crystal & symmetry & system & functional & remark & result & measured \\
\hline
orthorhombic Ge1 Si11 & Pmm2, #25 & - & optB88-vdW & - & lowest optical-branch frequency at the BZ center (negative for an imaginary mode) 94.56 cm^-1 & - \\
ScZrRu3Ni3 & P-4m2 & at 7.5 GPa & PET-MAD-S 1.6 (machine-learned potential) & - & V/N 13.4 Å^3/atom & - \\
trigonal Al2 In1 Sb3 & P3m1, #156 & - & GGA-PBE & - & isotropic shear modulus μ (Hill approximation) 25.42 GPa; E_Hill 64.18 GPa; elastic constant C11 83.10 GPa; elastic constant C12 28.17 GPa; elastic constant C13 23.28 GPa & - \\
rhombohedral Ba1 Cu3 O12 V4 & R3̄, #148 & - & r²SCAN & - & largest local spin magnetic moment μ_spin 1.050 μB & - \\
Hf2TiVN4 & Cmmm & -1% biaxial strain in the (001) plane & SCAN & doubtful & magnetic moment 0.19 μB per atom & - \\
cubic Cl8 Li6 Mg1 & Fm3̄m, #225 & - & r²SCAN & - & V/N 18.0 Å^3/atom & - \\
beta-quartz germanium dioxide & - & - & GGA-PBE & - & V/N 16.8 Å^3/atom & GeO2 (P42/mnm): volume 9.21 Å³/atom (diffraction) \\
orthorhombic barium metaplumbate (BaPbO₃) & Imma, #74 & +2.4% biaxial strain in the (001) plane & GGA-PBE & doubtful & strain energy E_s 9.155 meV/atom & - \\
orthorhombic Si2 Ti1 W1 & Imm2, #44 & -0.5% uniaxial strain along [001] & GGA-PBEsol & - & density of electronic states g(E) within roughly 0.2 eV on either side of the Fermi level 0.361 states/eV per atom; mean Fermi velocity ⟨v_F⟩ 5.301 10⁵ m/s; strain energy E_s 0.255 meV/atom; σ_uniaxial (tensile > 0) -0.893 GPa & - \\
orthorhombic B2 Co1 Ni1 & Pmn2₁, #31 & -0.5% uniaxial strain along [100] & GGA-PBE & - & unit-cell edge length a 2.969 Å; unit cell dimension b 5.444 Å; c-axis lattice parameter 3.920 Å; ρ_calc 7.298 g cm⁻³; average nearest-neighbor distance 1.954 Å; distance from cobalt to the closest atom in its first coordination shell 2.093 Å & - \\
cubic Ca1 La1 Ni2 O6 & Fm3̄m, #225 & - & GGA-PBEsol & - & magnetic moment 0.09 μB per atom & - \\
Hf1 Se8 Sn2 Zr1 & - & 2D sheet, +3% biaxial strain in its plane & rSCAN & doubtful & electron work function 6.30 eV & - \\
monoclinic zirconium silicate (ZrSiO₄) & P2, #3 & - & BLYP & - & formation energy per atom -3.08 eV/atom & ZrSiO4 (zircon, I41/amd): formation enthalpy -2033.4 kJ/mol \\
trigonal Ag1 Al1 Cu2 & P3̄m1, #164 & - & LDA & - & mean Fermi velocity ⟨v_F⟩ 8.297 10⁵ m/s & - \\
orthorhombic Hf1 Si4 Ti3 & Pmn2₁, #31 & -1% biaxial strain in the (001) plane & LDA & - & V/N 14.5 Å^3/atom & - \\
IrNi3Si4 & Pm & - & LDA & - & V/N 12.2 Å^3/atom & - \\